orthorhombic LiY2O3 [Cmmm, No. 65] by r2SCAN meta-GGA -> incompressibility 147 GPa
hexagonal Ba2NiZn2P3 [P6_3/mmc, No. 194] by r2SCAN meta-GGA -> incompressibility 68 GPa
tetragonal CoPt4Al3 [I4/mmm, No. 139] by r2SCAN meta-GGA -> incompressibility 210 GPa
hexagonal Fr2Te [P6_3/mmc, No. 194] by r²SCAN+rVV10 -> incompressibility 15 GPa
ScHf7NiPd9Sn8 [R3m] by r2SCAN meta-GGA -> incompressibility 134 GPa
monoclinic Mn2HfTe4 [P2/m, No. 10] by r²SCAN+rVV10 -> incompressibility 48 GPa
CuS2 [C2/m] by r2SCAN meta-GGA -> incompressibility 80 GPa [lab value: CuS2 (Pa-3): bulk modulus = 99 GPa (powder, synchrotron X-ray diffraction in a diamond anvil cell to 29.6 GPa)]
hexagonal KBa5Ni6O18 [P-62m, No. 189] by r2SCAN meta-GGA -> incompressibility 86 GPa